{"formula": "In4Te3S", "case": "sheet", "xc": "LAK", "remark": "doubtful", "ionization energy [eV]": 5.68}
{"formula": "potassium fluoride (KF)", "case": "(001)-oriented slab, about 14 Å thick, with rubidium in place of the outermost potassium", "xc": "DFT (PBE)", "E_vac − E_CBM [eV]": 0.70}
{"formula": "orthorhombic NbSi4Ti", "sg": "Amm2, orthorhombic", "case": "neutral Ti on the Nb site (TiNb), 30-atom supercell, elemental reference states", "xc": "LAK", "remark": "doubtful: it includes the strain energy of another functional's geometry", "E_f [eV]": -0.36}
{"formula": "SiGe", "sg": "I212121", "case": "In substituting for Si (site 2 of 2), 1 in 16", "xc": "r2SCAN meta-GGA", "substitutional energy [eV]": 0.94}
{"formula": "trigonal Al4GaInN6", "sg": "P3m1, trigonal", "case": "neutral N vacancy (VN) (site 1 of 6), 36-atom supercell, elemental reference states", "xc": "DFT (PBE)", "E_f [eV]": 1.32}
{"formula": "WMo3S6Se2", "sg": "Cm", "case": "neutral Mo vacancy (site 1 of 3), 24-atom cell", "xc": "r²SCAN+D3(BJ)", "average displacement of first-nearest-neighbor atoms away from the defect site [Å]": 0.026, "maximum host-atom displacement [Å]": 0.462}
{"formula": "monoclinic Be3Cu", "sg": "C2/m, monoclinic", "xc": "DFT (PBEsol)", "remark": "doubtful: it includes the strain energy of another functional's geometry", "formation energy [eV atom⁻¹]": -0.06}
{"formula": "L10 PdPt", "case": "neutral Pd on the Pt site (PdPt), -0.5% biaxial (001) strain, 32-atom supercell, Pd-rich conditions", "xc": "DFT (PBEsol)", "E_f [eV]": -0.02}
{"formula": "rhombohedral indium gallium zinc oxide (InGaZnO4)", "sg": "R3m, rhombohedral", "case": "(11-20)-oriented surface, 8.3 Å thick film", "xc": "DFT (PBE)", "calculated smallest direct gap [eV]": 1.556, "expt.": "bulk InGaZnO4 (R-3m): band gap 3.27 eV (powder, optical gap)"}
{"formula": "tetragonal yttrium nickel borocarbide (YNi2B2C)", "sg": "I4/mmm, tetragonal", "xc": "CHGNet 0.3.0 (machine-learned potential)", "V/N [Å³/atom]": 10.9}
{"formula": "TiGeSi", "sg": "C2/c", "case": "(001) surface, 8.7 Å film", "xc": "DFT (PBE)", "E_surf [J m⁻²]": 1.67}
{"formula": "triclinic MnSb2Se4", "sg": "P-1, triclinic", "case": "neutral Mn vacancy (VMn) (site 2 of 2), 28-atom supercell, elemental reference states", "xc": "PET-OMat-S (machine-learned potential)", "remark": "not the ground state; doubtful: it includes the strain energy of another functional's geometry", "E_f [eV]": 0.72}
{"formula": "tetragonal AgAsFe", "sg": "P4/nmm, tetragonal", "xc": "SevenNet-l3i5 (machine-learned potential)", "remark": "doubtful: it relaxed to a cell whose proportions differ from the given one's by over 8%", "V/N [Å³/atom]": 16.0}
{"formula": "rhombohedral CdPb3S4(11-20) slab", "sg": "R-3m, rhombohedral", "case": "8.2 Å thick film", "xc": "HSE06 hybrid DFT", "ionization energy [eV]": 5.27}
{"formula": "tetragonal ordered InP0.2As0.8(100) slab", "sg": "I-4m2, tetragonal", "case": "8.6 Å thick film", "xc": "r2SCAN meta-GGA", "ionization energy [eV]": 5.18}
{"formula": "hexagonal WSi2", "sg": "P6422", "case": "(0001) surface, 6.6 Å film", "xc": "DFT (PBE)", "mean NN distance [Å]": 2.536, "vertical distance between the film's topmost and bottommost nuclei [Å]": 4.585, "minimum atomic pair distance r_min [Å]": 2.452}